Calculated properties

SG4 gives MgLa₂Al (Fm3̄m, cubic) (keeping the MgY₂Al lattice) a lowest ω_opt(Γ) (< 0 if imaginary) of 144.5 1/cm.
DD-r2SCANH gives Sc₂InGaN₄ (R3m, rhombohedral) a calculated lowest direct bandgap of 2.561 eV.
In experiments on Au3In (Pmmn), the volume is 17.98 Å³/atom (diffraction). r2SCAN+SOC gives Au3In (P4/mmm) a volume of 19 Å³ per atom.
AM05 predicts that CaRhNiGa₂ (I4̄m2, tetragonal) has a D(E) averaged from about 0.2 eV below to about 0.2 eV above EF of 0.428 states/eV per atom.
rVV10 predicts that Pt₃Te₄Se₂ (R3, rhombohedral) has a ΔEf of -0.3 eV per atom.
HLE16 gives Ti2Rh2AsP (P-4m2) (remark: doubtful) a CBM effective mass of 0.63 m_0.
r2SCAN-L predicts that ε-Cu3Sn (Pmmn) has a D(E) averaged from about 0.2 eV below to about 0.2 eV above EF of 0.266 states/eV per atom.
MACE-MPA-0 (machine-learned potential) gives RbKAuAs (P2₁/m, monoclinic) a bulk modulus B of 19 GPa.
LDA gives MgCd₂Hg₂Te₅ (R3m, rhombohedral) ((0001) biaxial strain, ε = +2%) (remark: doubtful: the gap is so narrow that the bands may be crossed or inverted) a calculated lowest direct bandgap of 0.071 eV.
HSE06 gives CdZn3S3Te (Cm) (+3% uniaxial strain along [100], other dimensions held) a calculated lowest direct bandgap of 1.046 eV, a strain energy per atom of 6.367 meV atom⁻¹ and a longitudinal stress in uniaxial tension (+) or compression (−) of 2.846 GPa.
PBEsol predicts that CaZn₂SeO₆ (R3, rhombohedral) has a calculated lowest direct bandgap of 1.758 eV.
PBEsol gives AlB₃P₂Sb₂ (Cmm2, orthorhombic) (under an applied pressure of 12 GPa) a lowest ω_opt(Γ) (< 0 if imaginary) of 80.01 1/cm.
SOGGA gives NiZnGa (Imma, orthorhombic) (remark: doubtful: it includes the strain energy of another functional's geometry) a ΔEf of -0.3 eV per atom.
PBEsol gives SrIn₂ (Imma, orthorhombic) a volume of 29 Å³ per atom.
r²SCAN gives PdLiIn₂ (Fm3̄m, cubic) an electron-phonon interaction constant lambda of 0.406 and an average distance an electron travels between collisions at 300 K of 13.57 nm.
rev-vdW-DF2 gives Mg2Sc2Au3Zn (P-4m2) a D(E) averaged from about 0.2 eV below to about 0.2 eV above EF of 0.532 states/eV per atom.
r²SCAN predicts that MnAl (Pm-3m) (remark: without LO-TO splitting) has a highest-frequency Γ mode without LO–TO splitting of 308 1/cm.
MACE-MPA-0 (machine-learned potential) predicts that CsLiSO₄ (lithium caesium sulphate) (F4̄3m, cubic) has a ΔEf of -2.0 eV per atom.
r²SCAN predicts that CaF2-type platinum dialuminide (ε_[001] = -3.6%, uniaxial) has a D(E) averaged from about 0.2 eV below to about 0.2 eV above EF of 0.375 states/eV per atom, a mean Fermi speed of 10.26 10⁵ m/s, a strain energy per atom of 7.422 meV atom⁻¹ and a longitudinal stress in uniaxial tension (+) or compression (−) of -4.012 GPa.
HSE06 predicts that HfTiNbGe (P4mm, tetragonal) has a bulk modulus B of 140 GPa.
PBEsol predicts that tetragonal platinous sulfide ((100) biaxial strain, ε = -3%) (remark: without LO-TO splitting) has a highest-frequency Γ mode without LO–TO splitting of 515 1/cm.
r²SCAN gives B3P2Sb (P-4m2) an a of 3.371 angstrom, a lattice parameter c of 14.41 angstrom, a calculated density of 4.384 g/cm3 and an average nearest-neighbor distance of 2.050 angstrom.
PBEsol gives BaLa₂O₂ (I4/mmm, tetragonal) (remark: without LO-TO splitting) a highest-frequency Γ mode without LO–TO splitting of 367 1/cm.
r²SCAN gives Ca₂ThS₄ (Cmmm, orthorhombic) (uniaxial [001] strain of -4.5%, laterally clamped) a lowest ω_opt(Γ) (< 0 if imaginary) of 62.69 1/cm, an average ε∞ of 4.645 and a n_avg (long-wavelength limit, mean over directions) of 2.155.